Compound	Symmetry	System	observed	Method	Remark	Result
27H-SiC	-	(0001) biaxial strain, ε = +1%	-	r2SCAN meta-GGA	-	E(ε) − E(0) 3.930 meV per atom; mean in-plane stress (negative in compression) 5.981 GPa
Fe2Ni9Pb	P4/mmm	-	-	BEEF-vdW	-	average volume per atom 12.3 Å^3/atom
CCl3F3Pb	C2/m	-	-	HSE06+D3	-	calculated band-gap energy 3.84 eV
CdHfN2	I41/amd	at the lattice parameters of MgHfN2	-	TASK	-	calculated direct gap Eg,dir 2.975 eV
CdSnZnSe3	P3m1	-	-	WC	-	calculated band-gap energy 0.00 eV
XeF2	I4/mmm	+1.5% uniaxial strain along [001]	-	HSE06+D3	-	average volume per atom 23.2 Å^3/atom
CuTi4Al5	P4/mmm	-	-	PET-MAD-S 1.6 (machine-learned potential)	-	lowest zone-center optical phonon frequency (negative if imaginary) 81.11 cm^-1
Cs3MoO3Cl3	R3	-	-	PET-MAD-S 1.6+D3(BJ) (machine-learned potential)	-	average volume per atom 27.6 Å^3/atom
Ta5C4N	R-3m	-	-	DFT (PBEsol)	-	formation enthalpy -0.77 eV per atom
VMo8	I4/mmm	+0.8% biaxial strain in the (001) plane	-	DFT-LDA	-	average volume per atom 14.9 Å^3/atom
Hg3SeTe2	I-4m2	-	-	Stillinger-Weber (force field)	-	average volume per atom 31.8 Å^3/atom
Sn3CdS4	Pm-3m	-2.4% biaxial strain in (001), no Poisson relaxation	-	r2SCAN meta-GGA	-	mean nearest-neighbour distance 2.792 Å; shortest Sn–neighbor distance in the first coordination shell 2.792 Å; longest Sn bond length in the first coordination shell 2.861 Å
RbCaH3	Pm-3m	(001) biaxial strain, ε = +1.6%	-	DFT (PBEsol)	doubtful	harmonic mean of the directional hole effective masses 1.406 m_e
L12 LaSn3	Pm-3m	-	volume = 27.34 Å³/atom (diffraction)	MS1	-	average volume per atom 26.8 Å^3/atom
C12H32N2S9	C2	-	-	HSE03	-	calculated direct gap Eg,dir 2.955 eV
ordered Cd0.6Mg0.4Te	R3m	(0001) biaxial strain, ε = +0.8%	-	r2SCAN meta-GGA	-	εzz (z normal to the (0001) plane) -0.634 %